EV93 run on Li2CaMgBr4Cl2 [P1] finished: mean electronic relative permittivity = 3.022, long-wavelength refractive index (mean over directions) = 1.738
DFT-PBEsol run on Cu2InAlSe4 [#82] finished: lowest optical phonon at the zone centre (negative if imaginary) = 57.92 cm⁻¹
DFT-PBEsol run on InGaPAs [#160] finished: lowest optical phonon at the zone centre (negative if imaginary) = 40.52 cm⁻¹
DFT-PBEsol run on Sr2MgSe3 [P-3m1] finished: hole mass (harmonic mean over directions) = 0.375 m_e, shear modulus (Hill average) = 28.51 GPa, Young's modulus (Hill average) = 72.00 GPa, elastic constant C11 = 82.95 GPa, elastic constant C12 = 33.30 GPa
mBEEF run on WAlO4 [#65], +1.2% biaxial strain in the (010) plane finished: density of states within about 0.2 eV of the Fermi level = 0.174 states/eV per atom, energy relative to the unstrained cell = 4.975 meV/atom, mean in-plane stress, positive in tension = 7.024 GPa
optB88-vdW run on TiRuCu [I4mm] finished: energy of formation = -0.27 eV/atom
DFT-r2SCAN run on Cd7S2Se2Te3 [R3m], on the lattice of Hg7S2Se2Te3 finished: lowest optical phonon at the zone centre (negative if imaginary) = 17.61 cm⁻¹
PET-OMAD-S (machine-learned potential) run on TaWN2 [#26] finished: volume = 12.1 Å³/atom
DFT-HSE06 run on Nb5Mo3 [#123], at 1.5 GPa (remark: without LO-TO splitting) finished: top optical phonon = 260 cm-1
SevenNet-0 (machine-learned potential) run on Mg2Sc6BO [#225] finished: shear modulus (Hill average) = 17.27 GPa, Young's modulus (Hill average) = 48.66 GPa, elastic constant C11 = 119.1 GPa, elastic constant C12 = 73.60 GPa, elastic constant C44 = 14.35 GPa, Poisson's ratio (Hill average) = 0.409
DFT-PBEsol run on CsKH2I4 [#97] finished: lowest optical phonon at the zone centre (negative if imaginary) = 19.75 cm⁻¹, mean electronic relative permittivity = 3.489, long-wavelength refractive index (mean over directions) = 1.868, birefringence (extraordinary less ordinary index) = -0.276
revPBE0 run on TaAs2 [#12] (remark: doubtful) finished: computed band gap = 0.51 eV
PET-MAD-S 1.6 (machine-learned potential) run on Ti4C3 [Cmmm] finished: volume = 11.6 Å³/atom
r2SCAN+rVV10 run on Y6P3Te2S [C2/m] finished: energy of formation = -1.93 eV/atom
TASK run on CdZnSn2As4 [I-4], at 4.5 GPa finished: computed smallest direct gap = 0.886 eV
PBEsol+DMFT run on O1-NiO2 [P-3m1], +2.4% shear strain between [1-100] and [0001] finished: largest lasting moment of a d shell in the paramagnet = 0.000 μB, largest instantaneous moment of a d shell = 1.191 μB
r2SCAN+rVV10 run on SrAl2O4 [#62] finished: volume = 10.1 Å³/atom; vs lab value: SrAl2O4 (P21): volume 13.71 Å³/atom (diffraction)
PBEsol+SOC run on Ni5Ge [Cmmm] finished: density of states within about 0.2 eV of the Fermi level = 1.304 states/eV per atom, largest spin moment on one atom = 0.129 μB, largest orbital moment on one atom, in size = 0.011 μB
r2SCAN+D3(BJ) run on Al5Ga [Cmmm] finished: volume = 15.7 Å³/atom
DFT-PBEsol run on NaInF2Cl2 [#123] finished: computed band gap = 2.91 eV
r2SCAN+SOC run on Ca3AgSn2 [#123] finished: density of states within about 0.2 eV of the Fermi level = 0.443 states/eV per atom
HSE06+BSE run on cubic CsCaCl3 finished: binding energy of the lowest direct exciton = 1.321 eV, energy of the lowest bright exciton = 5.692 eV, refractive index at 589 nm with excitons = 1.759; vs lab value: refractive index 1.603 (at 589 nm)
PET-OMat-S (machine-learned potential) run on C49 TiSi2 [#63] finished: lowest optical phonon at the zone centre (negative if imaginary) = 180.9 cm⁻¹
DFT-r2SCAN run on BaSrCaAs2 [Cmc21] finished: hole mass (harmonic mean over directions) = 0.609 m_e
SevenNet-l3i5 (machine-learned potential) run on TiTa2Cr [#123] finished: volume = 16.4 Å³/atom
vdW-DF-cx run on KAlSiO4 [I-4] finished: volume = 15.5 Å³/atom; vs lab value: KAlSiO4 (P63): volume 14.35 Å³/atom (diffraction)
DFT-r2SCAN run on Ga2AlB3N2P4 [#8] finished: volume = 13.2 Å³/atom
GW (G₀W₀@r2SCAN) run on PbP2O6 [#12] finished: computed smallest direct gap = 6.745 eV
PET-OMat-S (machine-learned potential) run on TaNbV3Al [#160] finished: volume = 15.3 Å³/atom
DFT (LDA) run on Ga3AlP2Sb2 [#156] finished: energy of formation = -0.23 eV/atom
SevenNet-0 (machine-learned potential) run on NiO [#131] finished: volume = 11.6 Å³/atom; vs lab value: NiO (Fm-3m): volume 9.08 Å³/atom (diffraction)
DFT-r2SCAN run on Pb3Sn2SeTe4 [#107], at 1.5 GPa finished: volume = 31.8 Å³/atom